Calculated properties

* InBPSb (R3m), at 1.5 GPa: HSE06@PBE calculated minimum direct band gap 1.389 eV
* AlGaN2 (P3m1), -1% biaxial strain in the (11-20) plane: DFT (r2SCAN) unit-cell parameter a 3.125 Å, c lattice constant 5.042 Å, mass density 4.817 g cm⁻³, nearest-neighbor distance averaged over all atoms 1.895 Å, minimum distance from Ga to its nearest neighbors 1.922 Å, longest Ga bond length in the first coordination shell 1.949 Å
* YScCo2Ga10 (Pmmm): PET-OMat-S (machine-learned potential) polycrystalline shear modulus in the Voigt-Reuss-Hill approximation 48.14 GPa, VRH-averaged elastic modulus E 121.3 GPa, ν (Hill average) 0.260, longitudinal sound speed in the polycrystalline material 4.727 km s⁻¹, aggregate shear-wave velocity VS 2.691 km s⁻¹, ΘD (elastic) 346.8 K
* YbZn2Sb2 (P-3m1): DFT (PBEsol) mass density 7.480 g cm⁻³, nearest-neighbor distance averaged over all atoms 2.760 Å, unit-cell parameter a 4.405 Å, c lattice constant 7.230 Å, Zn-site bond length averaged over the 4 nearest neighbours 2.692 Å; vs measured: a = 4.444 Å (powder, Guinier X-ray diffraction)
* Na2CO3 (C2/m), +2.4% biaxial strain in the (001) plane: MACE-MPA-0 (machine-learned potential) average volume per atom 12.5 Å³/atom; vs measured: unstrained Na2CO3 (C2/m): volume = 11.39 Å³/atom (110 K, diffraction)
* Mo2SSe2Te (P3m1), +6.75% shear strain between [11-20] and [0001]: MACE-MPA-0+D3(BJ) (machine-learned potential) (remark: without LO-TO splitting) top zone-centre optical mode 413 cm^-1
* ZrSi4GeN8 (I-4), +0.8% biaxial strain in the (001) plane: DFT (r2SCAN) conduction-band effective mass 0.49 m0
* VNbCB (R3m), +3% uniaxial strain along [0001], other dimensions held: DFT (PBE) nearest-neighbor distance averaged over all atoms 2.183 Å, minimum distance from C to its nearest neighbors 2.152 Å, longest C bond length in the first coordination shell 2.232 Å
* Pb3S2Se (Immm): HSE06@PBE calculated energy band gap 0.60 eV
* Ga3AlAs4 (P-4m2), +2% biaxial strain in the (001) plane: r2SCAN+D3(BJ) strain energy Es 6.731 meV atom⁻¹, half-trace of the in-plane stress tensor (compression negative) 2.337 GPa
* TaNb2C3 (P-6m2), +2.4% biaxial strain in the (0001) plane: DFT (PBEsol) (0001) out-of-plane strain -0.670 %
* Hf2ZrSiO8 (I-4m2), +0.75% biaxial strain in the (001) plane: vdW-DF-cx conduction-band effective mass 0.59 m0
* MnCo3 (Pm-3m), on the lattice of MnZn3: PET-OMat-S (machine-learned potential) lowest zone-center optical phonon frequency (negative if imaginary) 72.58 cm^-1
* SnGe4Si7 (Cm): PET-MAD-S 1.6 (machine-learned potential) formation energy from the elements 0.04 eV per atom
* BaCaHf2O6 (P4/mmm): SCAN conduction-band effective mass 0.49 m0
* PbSi2 (P3m1): DFT-LDA bulk modulus B 65 GPa
* Pt2NiCu9 (P4/mmm), -1% biaxial strain in the (110) plane: SevenNet-0 (machine-learned potential) strain energy Es 1.850 meV atom⁻¹, half-trace of the in-plane stress tensor (compression negative) -2.390 GPa
* Cd3MgTe2Se2 (Pm): DFT (PBEsol) formation energy from the elements -0.57 eV per atom
* Mg3Al2N4 (C2/c), -2.25% biaxial strain in the (010) plane: PET-MAD-S 1.6 (machine-learned potential) average volume per atom 10.6 Å³/atom
* T1-phase NaNbO3: DFT (r2SCAN) mass density 4.629 g cm⁻³, nearest-neighbor distance averaged over all atoms 2.073 Å, unit-cell parameter a 7.714 Å, b-axis length 7.802 Å, c lattice constant 7.815 Å, minimum distance from Nb to any other atom 1.981 Å; vs measured: NaNbO3 (orthorhombic, Pbcm): density = 4.55 g/cm³
* Ni3Sn2Bi2 (Cm), +2% uniaxial strain along [100]: DFT (PBE) longest Ni bond length in the first coordination shell 3.291 Å, strain averaged over the two transverse directions -0.516 %
* LaTaO4 (I-4m2): PET-MAD-S 1.6 (machine-learned potential) average volume per atom 16.2 Å³/atom; vs measured: LaTaO4 (Cmc21): volume = 13.61 Å³/atom (diffraction)
* Hf3S5Te, nanosheet, +3% biaxial strain in its plane: DFT (r2SCAN) (remark: doubtful) E_vac − E_VBM 6.42 eV
* CsB2C6 (Amm2), -0.8% uniaxial strain along [010]: DFT (PBE) average volume per atom 15.6 Å³/atom
* Ni2GeSi (P21), +2% biaxial strain in the (001) plane, other dimensions held: DFT (PBEsol) calculated energy band gap 0.00 eV
* Zr2S3Se (P3m1): LAK calculated minimum direct band gap 1.462 eV
* YScInN3 (Cmmm): LAK (remark: doubtful: it includes the strain energy of another functional's geometry) formation energy from the elements -1.24 eV per atom
* SnGeSe2, sheet, +2.4% biaxial strain in its plane: hybrid DFT (HSE06) (remark: doubtful) electron affinity (EA) 3.57 eV
* fcc Ni: rSCAN total magnetic moment per atom 0.72 μ_B/atom; vs measured: saturation moment per atom = 0.606 μB (at absolute zero)
* NiSi2 (Fm-3m), +1.5% biaxial strain in the (001) plane, other dimensions held: MACE-MPA-0 (machine-learned potential) lowest zone-center optical phonon frequency (negative if imaginary) 244.1 cm^-1
* D023 HfAl3 (I4/mmm), -1% uniaxial strain along [001]: PET-OMat-S (machine-learned potential) strain energy Es 0.871 meV atom⁻¹, stress along the uniaxial loading direction (positive for tension) -1.573 GPa
* Ge3C (P2/m), +2.4% biaxial strain in the (001) plane, other dimensions held: DFT (r2SCAN) near-Fermi-level density of states (DOS, window half-width ≈ 0.2 eV) 0.136 states/eV per atom, strain energy Es 13.10 meV atom⁻¹, half-trace of the in-plane stress tensor (compression negative) 4.684 GPa